First-principles data

compound & space group & case & method & remark & calculated band gap [eV] & lab value \\
\hline
Ca2CuZn6 & P-3m1 & - & hybrid DFT (HSE06) & - & 0.00 & - \\
orthorhombic Al3 Cu2 Hf1 Ni1 Y2 & Amm2, #38 & - & DFT (LDA) & doubtful: it relaxed to a cell whose proportions differ from the given one's by over 8% & 0.00 & - \\
tetragonal Ag1 Ca1 In5 & P4/mmm, #123 & - & DFT (PBEsol) & - & 0.00 & - \\
cubic Ru2 Sn1 Zr1 & Fm$\bar{3}$m, #225 & +1% biaxial strain in the (001) plane & HISS & doubtful & 0.69 & - \\
monoclinic Ge4 Mg2 S1 Se3 Te2 & Cm, #8 & - & TM & - & 0.35 & - \\
AgGaSeTe & I212121 & - & hybrid DFT (HSE06) & - & 1.29 & - \\
w-BN & - & +1.12% shear strain between [1-100] and [11-20] & non-SCC DFTB (tight binding) & - & 8.73 & unstrained BN (P63/mmc): optical gap = 5.96 eV (deep-UV photoluminescence) \\
Sn2Se3 & C2/m & - & r²SCAN-L & - & 0.00 & - \\
rhombohedral Al3 Co1 Ti2 & R$\bar{3}$m, #166 & at 2 GPa & hybrid DFT (HSE06) & - & 0.00 & - \\
Ca2CdIn & P4/mmm & - & DFT (LDA) & - & 0.00 & - \\
tetragonal Ag1 Cd1 Cu1 Sn1 Te4 & I$\bar{4}$, #82 & on the lattice of AgCuZnSnTe4 & hybrid DFT (HSE06) & - & 0.69 & - \\
monoclinic Br1 Cl1 I1 Li3 & Cc, #9 & - & DFT (PBEsol) & - & 4.34 & - \\